r2SCAN predicts that PtSi4C4Sn (P3m1) (+1.5% biaxial strain in the (11-20) plane, other dimensions held) (remark: without LO-TO splitting) has a maximum zone-center phonon frequency (no LO-TO splitting) of 876 cm-1.
PBEsol predicts that trigonal Ag₂NaLiSe₂ (P-3m1) (remark: without LO-TO splitting) has a maximum zone-center phonon frequency (no LO-TO splitting) of 276 cm-1.
PET-OMat-S (machine-learned potential) gives TiNbMoZn (P4mm) (-1% uniaxial strain along [001]) (remark: without LO-TO splitting) a maximum zone-center phonon frequency (no LO-TO splitting) of 261 cm-1.
PBEsol gives Zr3O (R-3c) (remark: without LO-TO splitting) a maximum zone-center phonon frequency (no LO-TO splitting) of 454 cm-1.
PBEsol gives rhombohedral V₂TaN₃ (R32) (remark: without LO-TO splitting) a maximum zone-center phonon frequency (no LO-TO splitting) of 681 cm-1.
PBEsol predicts that Cu2ZnSnS4 (I-4) (+2% uniaxial strain along [001]) (remark: without LO-TO splitting) has a maximum zone-center phonon frequency (no LO-TO splitting) of 338 cm-1. When unstrained Cu2ZnSnS4 (I-4) is measured, the highest zone-centre phonon is 352 cm⁻¹ (single crystal, polarised Raman scattering).
SevenNet-0 (machine-learned potential) gives trigonal GaAl₂In₃Sb₆ (P31m) (remark: without LO-TO splitting) a maximum zone-center phonon frequency (no LO-TO splitting) of 272 cm-1.
PBEsol predicts that Ni4NbWAl6 (C2/m) (on the lattice of Ti4NbWAl6) (remark: without LO-TO splitting) has a maximum zone-center phonon frequency (no LO-TO splitting) of 347 cm-1.
MACE-MPA-0 (machine-learned potential) gives orthorhombic Lu₂LiO₃H (Immm) (in the LiLa₂O₃H lattice) (remark: without LO-TO splitting) a maximum zone-center phonon frequency (no LO-TO splitting) of 1351 cm-1.
HSE06 predicts that NiAs-type chromium monotelluride (P6₃/mmc) (remark: without LO-TO splitting) has a maximum zone-center phonon frequency (no LO-TO splitting) of 207 cm-1.
r2SCAN predicts that CsRbAgSb (Ama2) (+3% biaxial strain in the (001) plane) (remark: without LO-TO splitting) has a maximum zone-center phonon frequency (no LO-TO splitting) of 176 cm-1.
PBEsol predicts that monoclinic CsRbI₂O₆ (Pm) (remark: without LO-TO splitting) has a maximum zone-center phonon frequency (no LO-TO splitting) of 765 cm-1.
PBEsol gives tetragonal Nb₄N₅ (I4/m) (under uniaxial strain of +0.75% in the [100] direction) (remark: without LO-TO splitting) a maximum zone-center phonon frequency (no LO-TO splitting) of 670 cm-1.
r2SCAN gives SrBe2P2 (I4/mmm) (remark: without LO-TO splitting) a maximum zone-center phonon frequency (no LO-TO splitting) of 587 cm-1.
r2SCAN predicts that tetragonal LiAuZr (I4mm) (remark: without LO-TO splitting) has a maximum zone-center phonon frequency (no LO-TO splitting) of 417 cm-1.
PBEsol predicts that orthorhombic HgAg₂SiS₂Se₂ (Fmm2) (remark: without LO-TO splitting) has a maximum zone-center phonon frequency (no LO-TO splitting) of 464 cm-1.
PET-MAD-S 1.6 (machine-learned potential) gives orthorhombic In₄LaCa (Imm2) (under uniaxial strain of -3% in the [100] direction) (remark: without LO-TO splitting) a maximum zone-center phonon frequency (no LO-TO splitting) of 170 cm-1.
HSE06 gives cubic Cu₄TiMg (F-43m) (in the MgHfCu₄ lattice) (remark: without LO-TO splitting) a maximum zone-center phonon frequency (no LO-TO splitting) of 296 cm-1.
SevenNet-0 (machine-learned potential) gives trigonal In₂Co₂Ge (P-3m1) (remark: without LO-TO splitting) a maximum zone-center phonon frequency (no LO-TO splitting) of 174 cm-1.
PBEsol gives monoclinic Tl₃Sr₂BaS₃Cl₃ (Cm) (biaxially strained by +1% in the (001) plane) (remark: without LO-TO splitting) a maximum zone-center phonon frequency (no LO-TO splitting) of 213 cm-1.
r2SCAN predicts that rhombohedral IrLaH₆ (R-3m) (remark: without LO-TO splitting) has a maximum zone-center phonon frequency (no LO-TO splitting) of 2157 cm-1.
PBEsol gives trigonal AlTaTi₂C₂ (P3m1) (remark: without LO-TO splitting) a maximum zone-center phonon frequency (no LO-TO splitting) of 672 cm-1.
r2SCAN predicts that orthorhombic HgMgSe₂ (Pmn2₁) (remark: without LO-TO splitting) has a maximum zone-center phonon frequency (no LO-TO splitting) of 259 cm-1.
r²SCAN+D3(BJ) gives SnSTe (P63mc) (remark: without LO-TO splitting) a maximum zone-center phonon frequency (no LO-TO splitting) of 287 cm-1.
PBEsol predicts that Fe2CoGe (F-43m) (remark: without LO-TO splitting) has a maximum zone-center phonon frequency (no LO-TO splitting) of 266 cm-1.
r²SCAN+D3(BJ) predicts that InGa7Se6S2 (P3m1) (+2% uniaxial strain along [11-20]) (remark: without LO-TO splitting) has a maximum zone-center phonon frequency (no LO-TO splitting) of 324 cm-1.
PBEsol predicts that orthorhombic SnCa₂Te₃ (Immm) (remark: without LO-TO splitting) has a maximum zone-center phonon frequency (no LO-TO splitting) of 179 cm-1.
PBEsol predicts that orthorhombic MoTaTi₂Si₄ (Pmm2) (remark: without LO-TO splitting) has a maximum zone-center phonon frequency (no LO-TO splitting) of 422 cm-1.
r2SCAN gives LuTaP2 (P63/mmc) (remark: without LO-TO splitting) a maximum zone-center phonon frequency (no LO-TO splitting) of 386 cm-1.
r2SCAN gives monoclinic scandium niobate (C2/c) (in the LuNbO₄ lattice) (remark: without LO-TO splitting) a maximum zone-center phonon frequency (no LO-TO splitting) of 777 cm-1.
HSE06 predicts that alpha-tin monosulfide (Pnma) (remark: without LO-TO splitting) has a maximum zone-center phonon frequency (no LO-TO splitting) of 299 cm-1.
PBEsol gives Pb2SiGe3 (Cm) (on the lattice of Sn2SiGe3) (remark: without LO-TO splitting) a maximum zone-center phonon frequency (no LO-TO splitting) of 391 cm-1.